DFT results

DFT-r2SCAN predicts that GeSn (space group Pmna, #53) has a volume of 28.7 Å³/atom.
DFT-r2SCAN gives Al3Ga3P4As2 (space group Pmm2, #25) a volume of 21.2 Å³/atom.
AM05 gives Ba2Sr2P2O (space group I4/mmm) a volume of 27.9 Å³/atom.
PET-OMAD-S (machine-learned potential) predicts that Rb2LaBiTe4 (space group P2/m) has a volume of 38.9 Å³/atom.
DFT-r2SCAN gives the Ta-Rh-Fe compound TaRhFe (space group P63/mmc, #194) a volume of 13.7 Å³/atom.
DFT-HSE06 gives the sodium bismuth sulfide Na3BiS4 (space group I-42m, #121) a volume of 29.9 Å³/atom.
DFT-PBEsol gives KLuSe2 (space group P-3m1) (+2% biaxial strain in the (10-10) plane) a volume of 28.2 Å³/atom.
DFT-PBEsol predicts that MgGeN2 (space group R3m) (+3% biaxial strain in the (10-10) plane) has a volume of 12.5 Å³/atom.
BEEF-vdW gives the gallium aluminum indium nitride Ga2Al5InN8 (space group Pm, #6) a volume of 11.6 Å³/atom.
BEEF-vdW gives ZnAg2SiSSe3 (space group Cm, #8) a volume of 24.5 Å³/atom.
HSE06+D3 gives SiGeCl4 (space group Pmn21, #31) ((100) in-plane biaxial strain of +3%) a volume of 32.2 Å³/atom.
r²SCAN+D3(BJ) predicts that 1T-HfSe2 (space group P-3m1, #164) (under 1.5 GPa pressure) has a volume of 24.0 Å³/atom.
Experimentally, TiO2 (Pnma) has a volume of 11.43 Å³/atom (diffraction). PBEsol+U predicts that ramsdellite TiO2 (space group Pnma) has a volume of 11.7 Å³/atom.
DFT-PBEsol predicts that the lanthanum cobalt nickel carbide LaCo2NiC (space group P4/mmm, #123) has a volume of 12.4 Å³/atom.
DFT-r2SCAN gives OsRuSe4 (space group P21/c) a volume of 17.8 Å³/atom.
rev-vdW-DF2 gives Al2Si2O7 (space group C2/m, #12) a volume of 9.9 Å³/atom.
DFT (LDA) predicts that In5P4Sb (space group Cm, #8) has a volume of 26.5 Å³/atom.
DFT-HSE06 gives MgPb3Se2Te2 (space group R3m, #160) ((10-10) in-plane biaxial strain of -1%) a volume of 29.4 Å³/atom.
AM05 gives the La-Sc-Zn compound LaSc2Zn (space group P4mm, #99) a volume of 24.2 Å³/atom.
DFT-PBEsol gives Tl2YLaTe3S (space group Pm, #6) a volume of 32.9 Å³/atom.
DFT-PBEsol predicts that AgSi2P3 (space group Imm2, #44) has a volume of 19.1 Å³/atom.
DFT (LDA) gives the Pt-Cd compound Pt3Cd (space group P4/mmm, #123) a volume of 15.4 Å³/atom.
DFT-HSE06 gives the Cu-Sn-Bi compound CuSnBi (space group F-43m, #216) (under 3 GPa pressure) a volume of 23.5 Å³/atom.
DFT-PBEsol gives the tantalum aluminum boride Ta3AlB8 (space group P6/mmm, #191) a volume of 8.9 Å³/atom.
DFT-r2SCAN predicts that HfNi2Cu3 (space group Cmmm) has a volume of 12.9 Å³/atom.
vdW-DF2 predicts that Sn2CAs4 (space group Aea2, #41) has a volume of 32.6 Å³/atom.
vdW-DF-cx gives the Ti-Cu-Ag compound Ti2CuAg3 (space group P-6m2, #187) ((11-20) in-plane biaxial strain of +0.75%) a volume of 15.8 Å³/atom.
MACE-MPA-0 (machine-learned potential) gives SrH2GeO2BrCl (space group Cm, #8) a volume of 17.8 Å³/atom.
r²SCAN+SOC gives YMg5 (space group P6/mmm) a volume of 25.0 Å³/atom.
DFT-r2SCAN gives Ba2PdAuP2 (space group Amm2) a volume of 25.1 Å³/atom.
DFT-PBEsol gives MgGeSe2 (space group P-3m1, #164) a volume of 21.5 Å³/atom.
DFT (LDA) gives GaCl2I (space group C2/m, #12) (remark: doubtful: it relaxed to a cell whose proportions differ from the given one's by over 8%) a volume of 30.6 Å³/atom.